Cs1 La1 Te3 Zn1 (space group Cmcm, #63)
functional: HSE06+D3
average volume per atom: 36.0 Å³/atom
measured: volume = 37.97 Å³/atom (153 K, diffraction)

Cd2 Hg1 S3 (space group Cc, #9), Va_S⁰
functional: r2SCAN+rVV10
vacancy-induced change in total magnetic moment: 0.00 Bohr magnetons

Fe2 Mg1 O24 P6 Sr1 Ti2 (space group R3, #146), (01-15) surface
functional: r2SCAN+U
remark: perhaps lowered by a distortion
surface energy: 0.74 J m⁻²

Ca1 O1 S1 Zn1 (space group P6₃mc, #186), Rb_Ca
functional: the study of a defect (r2SCAN, against HSE06's band edges, with one trapped carrier's self-interaction removed)
defect formation energy at mid-gap under the most favorable growth conditions: 1.44 eV

Bi1 In1 Ti6 (space group Amm2, #38)
functional: r²SCAN
formation energy from the elements: -0.18 eV atom⁻¹

Ne63Tl (space group Fm-3m)
functional: rev-vdW-DF2
remark: the magnetic order is undecided
net magnetization: 0.02 Bohr magnetons per atom

B1 Ba1 F2 Ga1 O3 (space group P6₃/m, #176)
functional: r2SCAN+U ΔSCF, scaled to measurement
estimated energy of the first Ce³⁺ 4f–5d absorption band: 5.02 eV

Mg1 Rh6 Sb1 Si3 (space group P-6m2, #187)
functional: r²SCAN
net magnetization: 0.00 Bohr magnetons per atom

Ca2 Ge2 Zn1 (space group C2/m, #12)
functional: r²SCAN
average volume per atom: 22.1 Å³/atom

Ca1 La4 N4 (space group I4/m, #87), (001) surface
functional: PBEsol
electron work function: 2.22 eV

Rb6Co2O7 (space group P21/c)
functional: r2SCAN+U, with faces that a learned potential relaxed and DFT didn't
formation energy of a 5 nm nanoparticle from MLIP-relaxed slabs (no DFT relaxation): -1.355 eV atom⁻¹

Ge1 La1 Ru1 (space group P4/nmm, #129)
functional: RPA on RPBE's orbitals, for r2SCAN's lowest face
surface energy in the random phase approximation: 0.63 J m⁻²